Simulation summary

HfTiNb2Si4 (Pm)
functional: LAK
remark: doubtful: it includes the strain energy of another functional's geometry
heat of formation: -0.66 eV/atom

AlNb4Te8 (F-43m), -3% equibiaxial strain in (111)
functional: PET-OMAD-S (machine-learned potential)
strain energy: 16.08 meV/atom
⟨σ_∥⟩ (tension positive): -3.548 GPa

NiCuCaP2 (I-4m2)
functional: MACE-MPA-0 (machine-learned potential)
heat of formation: -0.71 eV/atom

ordered Ga0.5Al0.5P0.75Sb0.25 (Pm)
functional: rSCAN
effective mass of electrons: 0.29 m₀

AuAgMg2 (Fm-3m)
functional: MACE-MPA-0 (machine-learned potential)
remark: without LO-TO splitting
ω_max(Γ): 227 cm⁻¹

ordered Mg0.5Zn0.5O (P3m1), +2.4% equibiaxial strain in (0001)
functional: HSE06@PBE
calculated energy band gap: 3.42 eV
observed: Mg0.5Zn0.5O (alloy, P63mc): band gap 4.5 eV (film)

ZnCo (P-6m2), +1.5% equibiaxial strain in (0001)
functional: WC
average DOS within approximately ±0.2 eV of the Fermi level: 1.143 states/eV per atom
⟨v_F⟩: 2.554 10⁵ m/s
spin polarization near E_F: -61.70 %
max. atomic spin moment m_s: 1.337 μB

HgBiO2 (P21/m)
functional: PBE+D3(BJ)
heat of formation: -0.77 eV/atom

ordered MgSn0.5Ge0.5O3 (R3)
functional: rigid-ion Morse (force field)
cell volume per atom: 10.7 A^3/atom

ordered Mg0.5Hg0.5S (P-4m2)
functional: PBE+D4
effective mass of electrons: 0.15 m₀

ordered In0.6Ga0.2Al0.2As (R3m), cell parameters taken from In3GaAlP5
functional: LDA
effective mass of electrons: 0.06 m₀

Cs2AuPBr6 (P4/mmm), on the lattice of Cs2AuPI6
functional: optB86b-vdW
remark: doubtful: the k-mesh, or the interpolation on it, may be too coarse
average DOS within approximately ±0.2 eV of the Fermi level: 0.189 states/eV per atom

Ta3Nb3Pb2 (R32), +1.2% biaxial strain in the (0001) plane
functional: PET-OMAD-S (machine-learned potential)
strain energy: 1.897 meV/atom
⟨σ_∥⟩ (tension positive): 1.268 GPa

ordered Hf0.25Ti0.75N (C2/m), -2% equibiaxial strain in (100)
functional: GFN1-xTB (tight binding)
strain energy: 9.597 meV/atom
⟨σ_∥⟩ (tension positive): -8.803 GPa

Mg2Ni3Ga (R-3m), +4.5% uniaxial strain along [1-100]
functional: SevenNet-l3i5 (machine-learned potential)
cell volume per atom: 14.2 A^3/atom

Au4N3Br3 (C2)
functional: PBE
volumetric mass density: 8.279 g/cc
mean nearest-neighbour distance: 2.179 Å
cell parameter a: 11.67 Å
cell parameter along the b axis: 5.535 Å
unit-cell parameter c: 8.233 Å
conventional unit cell angle β: 126.2 degrees

Sc3LaN (Pm-3m)
functional: WC
remark: without LO-TO splitting
ω_max(Γ): 297 cm⁻¹

InSe, sheet, -1.5% biaxial strain in its plane
functional: PW91
effective mass of electrons: 0.19 m₀

Ni2GeSi (P21/m), +1.6% biaxial strain in the (100) plane, other dimensions held
functional: LDA
calculated energy band gap: 0.00 eV

InGa2Al2As5 (Imm2), on the lattice of InGa2Al2Sb5
functional: PBE
mean nearest-neighbour distance: 2.691 Å
mean distance between the arsenic site and the 4 closest atoms: 2.731 Å

ordered Ge0.5Si0.5O2 (P2_1)
functional: MACE-MPA-0 (machine-learned potential)
heat of formation: -2.37 eV/atom

NiCoGe2 (Pmc2_1), +3.38% shear, axes [100] and [010]
functional: MACE-MPA-0 (machine-learned potential)
strain energy: 4.307 meV/atom
shear component of the stress tensor: 3.014 GPa

cubic lead(II) titanate, Pmmm prior to relaxation
functional: PBE+U
G_H: 91.91 GPa
Hill-averaged Young's modulus: 233.6 GPa
ΔE (vs. P4mm phase): 28.11 meV/atom
ν_H: 0.271
polycrystalline P-wave velocity: 6.043 km/s
observed: PbTiO3 (P4mm): Young's modulus 81 GPa (298 K); PbTiO3 (phase not stated): Poisson's ratio 0.2 (approximate, ceramic with PbTiO3 main phase)

InAlAsP (Pmm2)
functional: GW (G₀W₀@PBE)
calculated energy band gap: 1.57 eV